## BaAlBO3F2 in P-62c
PBEsol results
elastic constant C33: 95.40 GPa
elastic constant C44: 40.92 GPa

## hafnium titanate (HfTiO4) in P-3m1
PBE+D3(BJ) results
elastic constant C33: 36.21 GPa
elastic constant C44: 4.09 GPa
Poisson's ratio (Hill average): 0.264

## C5HfSi4 in I-4
GFN1-xTB (tight binding) results
elastic constant C33: 261.0 GPa
elastic constant C44: 115.8 GPa
Poisson's ratio (Hill average): 0.288
longitudinal speed of sound in a polycrystal: 7.842 km/s
transverse speed of sound in a polycrystal: 4.276 km/s
elastic Debye temperature: 618.0 K

## γ-indium monoselenide in R3m
LDA results
elastic constant C33: 53.78 GPa
elastic constant C44: 15.18 GPa
lab value: C33 36 GPa

## sulfur (S) in P3221
r2SCAN results
elastic constant C33: 121.3 GPa
elastic constant C44: 4.30 GPa
Poisson's ratio (Hill average): 0.273
lab value: S (amorphous, glassy): Poisson's ratio 0.379 (273 K)

## GaO3Sc in R3
PBEsol results
elastic constant C33: 232.1 GPa
elastic constant C44: 56.28 GPa

## InN2Sc in P4/mmm
PBE results
elastic constant C33: 275.5 GPa
elastic constant C44: 125.6 GPa

## SSeZn2 in R3m
PBE+D3 results
elastic constant C33: 114.9 GPa
elastic constant C44: 18.52 GPa
Poisson's ratio (Hill average): 0.340
longitudinal speed of sound in a polycrystal: 4.628 km/s
transverse speed of sound in a polycrystal: 2.279 km/s
elastic Debye temperature: 274.0 K

## cadmium sulphide (CdS) in P63mc, on the lattice of HgS
PBE results
elastic constant C33: 79.17 GPa
elastic constant C44: 15.52 GPa
Poisson's ratio (Hill average): 0.326
longitudinal speed of sound in a polycrystal: 3.956 km/s
transverse speed of sound in a polycrystal: 2.011 km/s
elastic Debye temperature: 223.5 K
lab value: unstrained CdS (P63mc): C44 14.89 GPa (quoted from Bolef et al.), longitudinal speed of sound 4.5 km/s (single crystal, 300 K, piezoelectrically active mode); unstrained CdS (hexagonal, P63mc): C33 93.8 GPa (single crystal, constant electric field), Poisson's ratio 0.38 (polycrystal, 293 K), Debye temperature 215 K; unstrained CdS (wurtzite, P63mc): transverse speed of sound 1.84 km/s

## CdHgSTe in P4/mmm
PBEsol results
elastic constant C33: 93.82 GPa
elastic constant C44: 19.82 GPa

## HgS4SiZn in I-4, on the lattice of HgZnSiSe4
PBE results
elastic constant C33: 44.98 GPa
elastic constant C44: 24.85 GPa

## Ga3Ta2 in P4/m
PBEsol results
elastic constant C33: 198.9 GPa
elastic constant C44: 91.82 GPa